Simulation summary

an optimally tuned hybrid predicts that monoclinic LiBPO4F in Cc has a calculated band-gap energy of 10.96 eV. r2SCANh predicts that orthorhombic lead zinc tungstate in Imm2 has an average volume per atom of 13.9 Å³/atom. r²SCAN gives tetragonal RbLaRu2O7 in P4/mmm a net magnetization of 0.00 Bohr magnetons per atom. r²SCAN gives monoclinic Sr3Os2Tc2O12 in C2 an enthalpy of formation of -2.05 eV atom⁻¹. GGA-PBE gives rhombohedral Mn3(BO3)4 in R32 a maximum local magnetic moment of 2.24 μ_B, a saturation magnetisation μ_0M_s of 0.00 T and an energy change from FM to the most stable non-FM ordering of -27 meV per magnetic atom. Experiment gives BiSCl (Pnma) a formation enthalpy of -208 kJ/mol (give or take 0.023, at 298 K, from decomposition pressures). r2SCAN+D4 predicts that trigonal bismuth sulfochloride in P3m1 has an enthalpy of formation of -0.77 eV atom⁻¹. r2SCAN+rVV10 predicts that orthorhombic Pt5S2Br6 in Immm has an enthalpy of formation of -0.33 eV atom⁻¹. r²SCAN gives FeCoNi2 in P4/mmm a maximum local magnetic moment of 3.04 μ_B, a saturation magnetisation μ_0M_s of 1.60 T, a modulus of the electron spin polarization P(E_F) of 54 % and an energy change from FM to the most stable non-FM ordering of 127 meV per magnetic atom. r²SCAN predicts that tetragonal Y3ZrRh4 in P4/mmm has an average volume per atom of 19.4 Å³/atom. r²SCAN gives tetragonal K4RuO4 in I4/m a maximum local magnetic moment of 1.00 μ_B, a saturation magnetisation μ_0M_s of 0.00 T and an energy change from FM to the most stable non-FM ordering of -4 meV per magnetic atom. vdW-DF-cx gives Ca3Bi2Br6 in R-3m an enthalpy of formation of -1.68 eV atom⁻¹. r²SCAN gives Li2NiTiO4 in Imma a maximum local magnetic moment of 1.55 μ_B, a saturation magnetisation μ_0M_s of 0.00 T and an energy change from FM to the most stable non-FM ordering of -198 meV per magnetic atom. r²SCAN predicts that monoclinic SrRh2As2 in P2_1/c has an average volume per atom of 20.2 Å³/atom. GGA-PBE predicts that hexagonal Gd6SiSb2 in P-62m has an average volume per atom of 28.2 Å³/atom. r²SCAN predicts that rhombohedral Bi2CoCrO6 in R3 has a maximum local magnetic moment of 2.37 μ_B, a saturation magnetisation μ_0M_s of 0.30 T and an energy change from FM to the most stable non-FM ordering of 28 meV per magnetic atom. r2SCAN+rVV10 predicts that PSI3 in P21/m has an enthalpy of formation of -0.06 eV atom⁻¹.